First-principles data

CsAu3Se2 (space group P-3m1) (on the lattice of CsAu3S2) was studied in PBEsol, where its elastic constant C13 equals 14.57 GPa, its elastic constant C33 equals 15.42 GPa, its elastic constant C44 equals 14.13 GPa, its Poisson's ratio (Hill average) equals 0.302, its longitudinal speed of sound in a polycrystal equals 1.802 km/s and its transverse speed of sound in a polycrystal equals 0.959 km/s.
Within PBE, SnMgSeTe (space group P3m1) (on the lattice of PbMgSeTe) is found to have a lowest optical phonon at the zone centre (negative if imaginary) of 32.81 cm⁻¹, a mean electronic relative permittivity of 8.003 and a long-wavelength refractive index (mean over directions) of 2.829.
delta′-niobium(III) nitride (started as P63/mmc) was studied in r2SCAN, where its elastic constant C13 equals 162.8 GPa, its elastic constant C33 equals 670.6 GPa, its elastic constant C44 equals 210.9 GPa, its Poisson's ratio (Hill average) equals 0.233, its longitudinal speed of sound in a polycrystal equals 8.647 km/s and its transverse speed of sound in a polycrystal equals 5.102 km/s. Measurements on NbN (hexagonal epsilon-NbN, P63/mmc) find a Poisson's ratio of 0.272 (ceramic, 300 K, ultrasonic interferometry), a longitudinal speed of sound of 8.77 km/s (ceramic, 300 K, ultrasonic interferometry) and a transverse speed of sound of 4.91 km/s (ceramic, 300 K, ultrasonic interferometry).
NbWMo2S8 (space group Imm2) was studied in PBE+D3(BJ) (remark: doubtful), where its density of states within about 0.4 eV of the Fermi level equals 0.230 states/eV per atom.
Within PBEsol, CsHg4As3 (space group P4/mmm) (remark: doubtful: it relaxed to a cell whose proportions differ from the given one's by over 8%) is found to have a volume of 25.1 Å³ per atom.
Within MACE-MPA-0 (machine-learned potential), Cu3ZnS4 (space group P3m1) (remark: without LO-TO splitting) is found to have a top optical phonon of 308 cm⁻¹.
ordered Ta0.5Nb0.5Co3 (space group P4/mmm) (+1.6% biaxial strain in the (001) plane) was studied in PBE, where its density of states within about 0.2 eV of the Fermi level equals 0.988 states/eV per atom.
Cu2ZrSb2 (space group P-3m1) was studied in PET-OMAD-S (machine-learned potential), where its lowest optical phonon at the zone centre (negative if imaginary) equals -77.16 cm⁻¹.
Fe3AlO6 (space group R3) (-1.6% uniaxial strain along [0001]) was studied in SevenNet-l3i5 (machine-learned potential), where its volume equals 9.9 Å³ per atom.
Within rev-vdW-DF2, SbB3N4 (space group C2/m) is found to have a mean distance from the Sb site to its 3 nearest neighbours of 2.089 Å.
ordered Si0.5Sn0.5 (space group P63mc) was studied in LDA, where its lowest optical phonon at the zone centre (negative if imaginary) equals 50.80 cm⁻¹.
Within SCAN, Y2Sc2GaN5 (space group C2/m) (on the lattice of Y2Sc2InN5) is found to have a hole mass (harmonic mean over directions) of 0.470 m_e.
Within r2SCAN+rVV10, IrAs (space group P63/mmc) is found to have a calculated band gap of 0.00 eV.
Within AM05, CoAlO3 (space group R-3) (at 9 GPa) (remark: doubtful) is found to have a hole mass (harmonic mean over directions) of 4.259 m_e.
PtNiGeSi (space group Pmc21) was studied in MACE-MPA-0 (machine-learned potential), where its lowest optical phonon at the zone centre (negative if imaginary) equals 76.11 cm⁻¹.
Within PET-OMat-S (machine-learned potential), a sheet of In2SeS (+2.4% biaxial strain in its plane) (remark: without LO-TO splitting) is found to have a top optical phonon of 241 cm⁻¹.
ordered VSe0.5S0.5 (space group P-6m2) was studied in MACE-MPA-0 (machine-learned potential) (remark: not the ground state; doubtful: it relaxed to a cell whose proportions differ from the given one's by over 8%), where its shear modulus (Hill average) equals 61.89 GPa, its Young's modulus (Hill average) equals 149.4 GPa, its elastic constant C11 equals 119.8 GPa, its elastic constant C12 equals 34.97 GPa, its elastic constant C13 equals 77.34 GPa and its elastic constant C33 equals 214.3 GPa.
NbNiSi (space group F-43m) was studied in r2SCAN, where its density of states within about 0.2 eV of the Fermi level equals 0.884 states/eV per atom, its mean Fermi velocity equals 3.262 10⁵ m/s, its shear modulus (Hill average) equals 78.77 GPa, its Young's modulus (Hill average) equals 207.5 GPa, its elastic constant C11 equals 285.8 GPa and its elastic constant C12 equals 141.1 GPa.
Within PBE, CaV2As2 (space group P-3m1) (+1.5% biaxial strain in the (0001) plane, other dimensions held) is found to have a mean distance to the nearest neighbour of 2.594 Å, a shortest distance from Ca to its first shell of neighbours of 2.999 Å and a longest distance from Ca to its first shell of neighbours of 2.999 Å.
Within PBE, GeSiO4 (space group Cmmm) (+2% uniaxial strain along [100], other dimensions held) is found to have a static permittivity of 14.5.
ordered Hf0.125Ti0.875Si (space group Fmmm) (+2% biaxial strain in the (100) plane) was studied in r2SCAN, where its density of states within about 0.4 eV of the Fermi level equals 0.550 states/eV per atom, its energy relative to the unstrained cell equals 6.786 meV/atom and its mean in-plane stress, positive in tension equals 3.774 GPa.
Within PBEsol, LaFeSi (space group P4/nmm) (at 5 GPa) is found to have a lattice constant a of 3.999 Å, a lattice constant c of 6.735 Å, a density of 6.871 g/cm³, a mean distance to the nearest neighbour of 2.507 Å, a shortest distance from Si to its first shell of neighbours of 2.283 Å and a longest distance from Si to its first shell of neighbours of 2.283 Å. In experiments on LaFeSi (Cu2Sb type, P4/nmm) at ambient pressure, a = 4.052, c = 7.179 Å.
BaLi2 (space group P6/mmm) was studied in PET-OMat-S (machine-learned potential), where its elastic constant C44 equals 8.92 GPa, its Poisson's ratio (Hill average) equals 0.291, its longitudinal speed of sound in a polycrystal equals 2.643 km/s, its transverse speed of sound in a polycrystal equals 1.436 km/s and its elastic Debye temperature equals 142.4 K.
WMoS3Se (space group P3m1) (-1.6% biaxial strain in the (0001) plane) was studied in rev-vdW-DF2, where its calculated smallest direct gap equals 1.011 eV.
Within PBE, cubic SrTiO3 (space group Pm-3m) (on the lattice of BaTiO3) (remark: without LO-TO splitting) is found to have a top optical phonon of 456 cm⁻¹. Experiment gives unstrained SrTiO3 (cubic perovskite, Pm-3m) a highest zone-centre phonon of 544 cm⁻¹ (single crystal, 300 K, infrared ellipsometry).
Within r2SCAN, Sc4InN5 (space group R-3m) is found to have a calculated smallest direct gap of 1.789 eV.
BaGa2H2 (space group P-3m1) was studied in LDA, where its density of states within about 0.2 eV of the Fermi level equals 0.059 states/eV per atom.
Within PET-OMat-S (machine-learned potential), B2 CoAl (space group Pm-3m) is found to have a volume of 11.6 Å³ per atom.
Within LDA, 1T-tantalum disulphide (at 4 GPa) (remark: without LO-TO splitting) is found to have a top optical phonon of 400 cm⁻¹. As measured, TaS2 (2H, P63/mmc) at ambient pressure has a highest zone-centre phonon of 404 cm⁻¹ (single crystal, 300 K, Raman spectroscopy).
Within SevenNet-l3i5 (machine-learned potential), PbLaAlO4 (space group I4mm) is found to have a volume of 13.3 Å³ per atom.
NaLi3H8N4 (space group C2) (at 3 GPa) was studied in r2SCAN (remark: without LO-TO splitting), where its top optical phonon equals 3516 cm⁻¹.
hexagonal-diamond germanium (space group P63/mmc) (+0.75% biaxial strain in the (0001) plane) was studied in r2SCAN, where its lowest optical phonon at the zone centre (negative if imaginary) equals 56.56 cm⁻¹.